Computed values

| Crystal | Space group | System | Theory | Result | experiment |
|---|---|---|---|---|---|
| tantalum niobium vanadium nitride (TaNbVN3) | P3m1, trigonal | +1.5% biaxial strain in the (0001) plane | r2SCAN meta-GGA | volume 10.4 Å³ per atom | - |
| As1 Ga3 In3 Sb5 | Pmm2, orthorhombic | - | DFT (PBEsol) | energy of formation 0.01 eV per atom | - |
| Mg5Pd4Pt intermetallic | P4/mmm, tetragonal | +2.25% shear strain between [100] and [001] | r2SCAN meta-GGA | energy relative to the unstrained cell 1.862 meV/atom; shear stress 1.706 GPa | - |
| Cu1 Ga1 O3 S1 Sr2 | P4/nmm, tetragonal | - | HSE06 hybrid DFT | lattice constant a 3.867 Å; lattice constant c 15.79 Å; density 5.466 g/cm³; mean distance to the nearest neighbour 2.187 Å; shortest distance from O to its first shell of neighbours 1.874 Å; longest distance from O to its first shell of neighbours 1.969 Å | a = 3.864 Å (powder XRD) |
| SiSe2 (silicon(IV) selenide) | P-3m1, trigonal | -2% uniaxial strain along [11-20] | SCAN0 | calculated smallest direct gap 2.843 eV | - |
| Mo2 S7 Ta2 Te1 | P3m1, trigonal | -1% uniaxial strain along [1-100] | rev-vdW-DF2 | volume 19.5 Å³ per atom | - |
| CoPt4 intermetallic | I4/mmm, tetragonal | spins ferromagnetic | r2SCAN meta-GGA | calculated band gap 0.00 eV | - |
| Al1 As2 In5 P4 | P1, triclinic | - | HSE06 hybrid DFT | volume 25.6 Å³ per atom | - |
| Mg4Sn2STe5 | P3m1 | - | DFT-LDA | density of states within about 0.4 eV of the Fermi level 0.074 states/eV per atom | - |
| Ti4NiAg intermetallic | P4/mmm, tetragonal | - | DFT (PBEsol) | density of states within about 0.2 eV of the Fermi level 0.685 states/eV per atom; shear modulus (Hill average) 58.14 GPa; Young's modulus (Hill average) 153.0 GPa; elastic constant C11 229.5 GPa; elastic constant C12 71.41 GPa; elastic constant C13 119.3 GPa | - |
| VP (vanadium monophosphide) | I41md, tetragonal | - | GAM | volume 11.9 Å³ per atom | VP (P63/mmc): volume 13.62 Å³/atom (diffraction) |
| MoIr intermetallic | Pnma, orthorhombic | -3% uniaxial strain along [001], other dimensions held | r2SCAN meta-GGA | density of states within about 0.4 eV of the Fermi level 0.717 states/eV per atom; energy relative to the unstrained cell 25.36 meV/atom; uniaxial stress, positive in tension -18.45 GPa | - |